Computed values

At the LDA level, BaAl2TiO6 (P4/mmm) shows a mh* (harmonic average over directions) of 1.690 m₀.
At the MACE-MPA-0 (machine-learned potential) level, NaLiTa2O6 (Cmmm) (remark: without LO-TO splitting) shows a highest phonon wavenumber at q = 0 (without LO–TO splitting) of 896 cm^-1.
According to PBE, tetragonal lead(II) titanate (+2% (110) biaxial strain, out-of-plane dimension fixed) (remark: doubtful: it relaxed to a cell whose proportions differ from the given one's by over 8%) has a mh* (harmonic average over directions) of 0.623 m₀, a strain-induced change in total energy of 5.949 meV/atom and an average in-plane stress (tensile positive) of 3.170 GPa.
According to PBEsol, V2CN (P4/mmm) ((110)-plane biaxial strain: -0.8%) has a mean density of states in a window of roughly ±0.2 eV centred on EF of 0.649 states/eV per atom and an average Fermi velocity of 4.594 10⁵ m/s.
At the LDA (VWN) level, Li4Tl2CSe (R-3m) shows a mean density of states in a window of roughly ±0.2 eV centred on EF of 0.269 states/eV per atom.
At the PBE0 level, 2H-CuAlO2 (P63/mmc) (-1.2% biaxial strain in the (0001) plane) shows a computed direct gap Eg,dir of 4.727 eV.
According to PBE, NaCl-type magnesium telluride has a computed direct gap Eg,dir of 2.325 eV. When MgTe (F-43m) is measured, the band gap is 3.6 eV.
According to SevenNet-0 (machine-learned potential), Au2ScGaSe4 (P-3m1) has a G_VRH of 10.78 GPa, a VRH Young's modulus of 30.26 GPa, an elastic tensor component C11 of 57.40 GPa, an elastic tensor component C12 of 26.08 GPa, an elastic tensor component C13 of 48.31 GPa and an elastic tensor component C33 of 212.8 GPa.
According to PBE, Li4ZrS3O (Cmc21) (uniaxial [100] strain of -0.8%) has a mh* (harmonic average over directions) of 1.239 m₀, a strain-induced change in total energy of 0.231 meV/atom and a uniaxial tensile stress (negative in compression) of -0.403 GPa.
At the PBEsol level, Sr2HfRuO6 (C2/m) ((100)-plane biaxial strain: +1%) shows a total magnetic moment per atom of 0.20 μB per atom.
At the PBE level, Li5V4O8 (F-43m) (remark: not the ground state) shows an enthalpy of formation of -2.09 eV atom⁻¹.
At the PBE level, SiGe (Cm) ((001)-plane biaxial strain: +0.8%) shows a strain-induced change in total energy of 1.534 meV/atom and an average in-plane stress (tensile positive) of 1.391 GPa.
According to Stillinger-Weber (force field), a freestanding sheet of MoWTe4 (in-plane strain: -0.75%, biaxial) has a strain-induced change in total energy of 1.383 meV/atom and an avg. in-plane σ2D (tension > 0) of -0.813 N/m.
According to SevenNet-0 (machine-learned potential), Mg5Cd2O7 (I4/mmm) has a lowest ω_opt(Γ) (< 0 if imaginary) of 63.13 cm^-1.
At the PBEsol level, Ga7AlP3As5 (Pm) (+2% (001) biaxial strain, out-of-plane dimension fixed) shows an average nearest-neighbor distance of 2.418 Å, a d_min(Al–first shell) of 2.380 Å and a maximum first-shell Al–neighbour separation r_max of 2.476 Å.
According to PET-OMat-S (machine-learned potential), CrTi3ZrN5 (I4mm) ((001)-plane biaxial strain: -2.4%) has a strain-induced change in total energy of 21.45 meV/atom and an average in-plane stress (tensile positive) of -14.87 GPa.
At the PET-MAD-S 1.6 (machine-learned potential) level, PbZn5STe5 (P3m1) shows an enthalpy of formation of -0.55 eV atom⁻¹.
At the PBEsol level, CaGe4S5 (I4/mmm) shows an enthalpy of formation of -0.64 eV atom⁻¹.
At the PBE+D3(BJ)+U level, orthorhombic ZnSiN2 (Pna21) (-0.5% biaxial strain in the (001) plane) shows an electron band mass of 0.34 m₀.
According to LDA, Sc2InGaO6 (R3) has an electron band mass of 0.39 m₀.
At the LDA level, a freestanding sheet of GeSb2S4 (remark: doubtful) shows a conduction band minimum below the vacuum level of 5.28 eV.
According to EAM (force field), Fe3Co2Ni7 (Pmm2) ((001)-plane biaxial strain: +1.2%) has a strain-induced change in total energy of 1.251 meV/atom and an average in-plane stress (tensile positive) of 1.437 GPa.
According to r2SCAN, Ag3CuIn4 (Pmm2) (+1.5% (001) biaxial strain, out-of-plane dimension fixed) has a mean density of states in a window of roughly ±0.2 eV centred on EF of 0.339 states/eV per atom, a strain-induced change in total energy of 4.234 meV/atom and an average in-plane stress (tensile positive) of 2.240 GPa.
According to optB88-vdW, Y6ScInN8 (P2/m) (-0.5% biaxial strain in the (001) plane) has a volume per atom of 14.1 A^3/atom.